an estimate of Ce³⁺'s light (r²SCAN+U ΔSCF and a learned potential's force constants) predicts that Gd$_{3}$Ga$_{5}$O$_{12}$ garnet has an estimated Ce³⁺ Stokes shift of 0.37 eV and an est. emission FWHM per band (Ce³⁺ doublet, 300 K) of 264 meV.
an estimate of Ce³⁺'s light (r²SCAN+U ΔSCF and a learned potential's force constants) predicts that hexagonal lutetium aluminum oxide (LuAlO$_{3}$) [P6$_{3}$cm] has an estimated Ce³⁺ Stokes shift of 0.17 eV and an est. emission FWHM per band (Ce³⁺ doublet, 300 K) of 175 meV.
an estimate of Ce³⁺'s light (r²SCAN+U ΔSCF and a learned potential's force constants) gives KLuMgSe3 [Cmcm] an estimated Ce³⁺ Stokes shift of 0.12 eV and an est. emission FWHM per band (Ce³⁺ doublet, 300 K) of 135 meV.
an estimate of Ce³⁺'s light (r²SCAN+U ΔSCF and a learned potential's force constants) predicts that triclinic Ca1 F1 Na1 O10 Si4 Sr1 [P$\bar{1}$] has an estimated Ce³⁺ Stokes shift of 0.38 eV and an est. emission FWHM per band (Ce³⁺ doublet, 300 K) of 244 meV.
an estimate of Ce³⁺'s light (r²SCAN+U ΔSCF and a learned potential's force constants) gives monoclinic Gd1 Ge2 O7 Sc1 [C2] an estimated Ce³⁺ Stokes shift of 0.21 eV and an est. emission FWHM per band (Ce³⁺ doublet, 300 K) of 192 meV.
an estimate of Ce³⁺'s light (PBEsol ΔSCF and a learned potential's force constants) gives monoclinic barium gadolinium chloride (BaGdCl$_{5}$) [C2/c] an estimated Ce³⁺ Stokes shift of 0.14 eV and an est. emission FWHM per band (Ce³⁺ doublet, 300 K) of 149 meV.